DFT results

mercurous iodide in I4/mmm, P = 2 GPa; r2SCAN+D3(BJ) (remark: doubtful); electron effective mass m* 0.18 mₑ
MoCo3Si2 in P4/mmm; SevenNet-l3i5 (machine-learned potential); compression modulus 325 GPa
C2H8Cl2N4Se2Zn in P-1; mBJ (remark: doubtful); electron effective mass m* 7.78 mₑ
ordered Sn0.5Si6.5Pb in P-42m, (001) in-plane biaxial strain of +1.2%; r2SCAN; atomic volume 23.2 Å^3/atom
Co1 Cr3 in Pm-3n, -1.6% [001] uniaxial strain; HSEsol; calculated band-gap energy 0.00 eV
C6 N12 O16 in P21/c, P = 2 GPa; PET-OMAD-S+D3(BJ) (machine-learned potential); atomic volume 10.7 Å^3/atom; vs measured: C6 N12 O16 (P21/c) at ambient pressure: volume 12.14 Å³/atom (298 K, diffraction)
Fe1 Ni1 Pt2 in P4/mmm, (001) in-plane biaxial strain of -0.75%; PBEsol; atomic volume 13.1 Å^3/atom
In6 S3 Se2 Te1 in P3m1; HSE06+D3; calculated minimum direct energy gap 0.803 eV; median optical transition energy 5.415 eV
TiPtSe2Te2 in Cm, on the lattice of ZrPtSe2Te2; r2SCAN+rVV10; nearest-neighbor distance averaged over all atoms 2.563 Å; Ti-site bond length averaged over the 8 nearest neighbours 2.837 Å
Pd1 Pt3 Y2 Zn2 in P3m1; PBEsol; atomic volume 18.1 Å^3/atom
Na2ZnSnSe4 in I-42m, I-42m order with 33% unlike pairs; HSEsol (remark: doubtful: it includes the strain energy of another functional's geometry); energy relative to the I-42m ordering with 100% unlike pairs 58.54 meV/atom
Ba1 Se4 Sn2 Sr1 in P2/m; LDA; electron effective mass m* 0.20 mₑ
Cd3 Se2 Sn2 Te3 in C2/m, biaxially strained by +1.5% in the (001) plane, cell otherwise fixed; WC; N(E) within ~0.2 eV of EF 0.103 states/eV per atom
Cr4 In1 Mo1 in F-43m; HSEsol; N(E) within ~0.2 eV of EF 0.411 states/eV per atom; GH 109.3 GPa; E_VRH 287.6 GPa; second-order elastic constant C11 378.3 GPa; second-order elastic constant C12 199.8 GPa; second-order elastic constant C44 125.2 GPa
Ba1 Ca1 H1 Sb1 in P63mc; evGW0@PBEsol; calculated band-gap energy 2.62 eV
Co2 Ga3 Mn1 in P4/mmm; MACE-MPA-0 (machine-learned potential); compression modulus 128 GPa
triiron aluminide in Fm-3m, ε = +1.5% along [110], all other strain components zero; HSEsol; total magnetic moment per atom 2.00 μB/atom; vs measured: unstrained Fe3Al (Fm-3m): saturation moment per atom 1.3 μB
ordered Zn0.25Cd0.75S in Pm; PBEsol; atomic volume 23.3 Å^3/atom
C20H14MnO10 in P-1; CAM-B3LYP; highest spin magnetic moment among all atomic sites 4.591 μB
Rh3Ni2Cu in P3m1; PBEsol; enthalpy of formation 0.09 eV atom⁻¹
Ge4 Ni3 Sr2 Zn1 in P-4m2; SevenNet-l3i5 (machine-learned potential); GH 25.61 GPa; E_VRH 69.14 GPa; second-order elastic constant C11 110.7 GPa; second-order elastic constant C12 43.06 GPa; second-order elastic constant C13 69.34 GPa; second-order elastic constant C33 113.4 GPa
germanium carbide in P3m1; r2SCAN+rVV10; calculated band-gap energy 0.00 eV
S1 Sb2 Te2 in Imm2, lattice fixed to that of Ga2STe2; PBEsol; N(E) within ~0.2 eV of EF 0.443 states/eV per atom
Mn1 Ni4 Pd3 in I4/mmm; PBEsol+DMFT; max. long-lived d moment (PM state) 3.807 μB; largest instantaneous d-shell moment m_inst 3.920 μB